When Ca2SbTaO6 (I4/m) (at 6 GPa) is calculated with DFT (PBE), the hole mass (harmonic mean over directions) is 0.370 m_e.

When orthorhombic PbSnO3 (Amm2) (-2.4% (001) biaxial strain) is calculated with AM05, the hole mass (harmonic mean over directions) is 0.869 m_e, the energy relative to the unstrained cell is 13.46 meV/atom and the mean in-plane stress, positive in tension is -6.557 GPa.

We ran DFT-LDA on spinel CdY2S4 (at p = 1 GPa) and found that its hole mass (harmonic mean over directions) is 0.447 m_e.

When Li2BiNbO6 (R-3) (+0.5% biaxial strain in the (0001) plane) is calculated with DFT (PBE) (remark: doubtful), the hole mass (harmonic mean over directions) is 2.266 m_e.

When SrCaMoWO8 (I-4) (+3% biaxial strain in the (001) plane) is calculated with DFT (PBE) (remark: doubtful), the hole mass (harmonic mean over directions) is 2.829 m_e.

We ran DFT (PBE) on monoclinic GaScO3 (C2/m) (-3% strain applied along the [100] axis) (remark: doubtful) and found that its hole mass (harmonic mean over directions) is 1.288 m_e.

We ran DFT (PBE) on rhombohedral ordered MgSn0.5Ge0.5O3 (R3) (+1% (11-20) biaxial strain) (remark: doubtful) and found that its hole mass (harmonic mean over directions) is 2.019 m_e.

When tetragonal PbTiSr2O6 (I4/m) is calculated with DFT (PBE) (remark: doubtful), the hole mass (harmonic mean over directions) is 2.309 m_e.

We ran DFT (PBEsol) on tetragonal SnPbF2Cl2 (P4mm) and found that its hole mass (harmonic mean over directions) is 1.192 m_e.

We ran DFT (r2SCAN) on delafossite AlCuO2 (R-3m) (-0.8% (0001) biaxial strain) (remark: doubtful) and found that its hole mass (harmonic mean over directions) is 2.208 m_e. When unstrained AlCuO2 (delafossite 3R, R-3m) is measured, the hole mass is 0.6 m_e (single crystal, in the basal plane, 300 K, ARPES).

We ran DFT-LDA on Ba2HfZrO6 (P4/mmm) (at 6 GPa) (remark: doubtful) and found that its hole mass (harmonic mean over directions) is 1.142 m_e.

When rhombohedral ScInZn3O6 (R3m) (+3% [11-20] uniaxial strain, lateral dimensions fixed) is calculated with DFT (r2SCAN), the hole mass (harmonic mean over directions) is 1.338 m_e, the energy relative to the unstrained cell is 7.960 meV/atom and the uniaxial stress, positive in tension is 6.815 GPa.

When Cd3MnTe4 (Pmm2) (+4.5% biaxial strain in the (001) plane, other dimensions held) is calculated with DFT-LDA, the hole mass (harmonic mean over directions) is 0.191 m_e and the largest spin moment on one atom is 4.442 μB.

We ran DFT (PBE) on monoclinic ordered Ge0.5Si0.5O2 (Cc) (remark: doubtful) and found that its hole mass (harmonic mean over directions) is 3.499 m_e.

We ran DFT-LDA on WMoS2Se2 (Cm) (+0.75% biaxial strain in the (100) plane) and found that its hole mass (harmonic mean over directions) is 0.760 m_e.

We ran DFT (r2SCAN) on trigonal Y3LaO6 (P3m1) and found that its hole mass (harmonic mean over directions) is 1.172 m_e.

When orthorhombic TiHfZrSr3O9 (Amm2) (-1.5% (100) biaxial strain) is calculated with DFT-LDA (remark: doubtful), the hole mass (harmonic mean over directions) is 1.248 m_e.

When rhombohedral ordered In0.5Ga0.5AlSe3 (R3) is calculated with DFT (PBEsol) (remark: doubtful: the gap is so narrow that the bands may be inverted), the hole mass (harmonic mean over directions) is 0.478 m_e.

We ran DFT (PBEsol) on monoclinic Ga5InN6 (Cm) and found that its hole mass (harmonic mean over directions) is 0.386 m_e.

When trigonal ordered Sn0.5Si4.5C (P3) (+2% (0001) biaxial strain) is calculated with GLLB-SC, the hole mass (harmonic mean over directions) is 0.370 m_e.

We ran DFT (r2SCAN) on monoclinic SnGe4Si7 (Cm) (+2.25% [010] uniaxial strain, lateral dimensions fixed) and found that its hole mass (harmonic mean over directions) is 0.160 m_e, its energy relative to the unstrained cell is 5.643 meV/atom and its uniaxial stress, positive in tension is 3.565 GPa.

We ran DFT (r2SCAN) on cubic TiCd2SiO6 (Fm-3m) and found that its hole mass (harmonic mean over directions) is 1.380 m_e.

We ran PBE+D3(BJ) on monoclinic ordered Cd0.25Mg0.75Te (Cm) and found that its hole mass (harmonic mean over directions) is 0.346 m_e.

When monoclinic Al3Y3In2N8 (Cm) is calculated with DFT (r2SCAN), the hole mass (harmonic mean over directions) is 1.637 m_e.